Calculated properties

Formula & Symmetry & System & Theory & Result & experiment \\
\hline
La$_{2}$TiFeO$_{6}$ & No. 148 & - & DFT-PBE & net magnetization 0.40 μ_B/atom & - \\
CoPtAl$_{2}$ & No. 225 & - & DFT-PBE & mass density 9.591 g/cm³; average nearest-neighbor distance 2.587 angstrom; unit-cell edge length a 5.975 angstrom; average of the 8 shortest interatomic distances from the Pt site 2.587 angstrom & - \\
Ni$_{4}$Hg$_{3}$Sn$_{3}$ & No. 10 & -1.5% biaxial strain in the (001) plane & PET-OMat-S (machine-learned potential) & strain-induced change in total energy 3.474 meV atom⁻¹; average in-plane stress (σ$_{xx}$ + σ$_{yy}$)/2 (tensile > 0) -2.032 GPa & - \\
elpasolite Cs2LiYCl6 & Fm-3m & - & MACE-MPA-0 (machine-learned potential) & V/N 30.2 A^3/atom & volume = 28.82 Å³/atom (diffraction) \\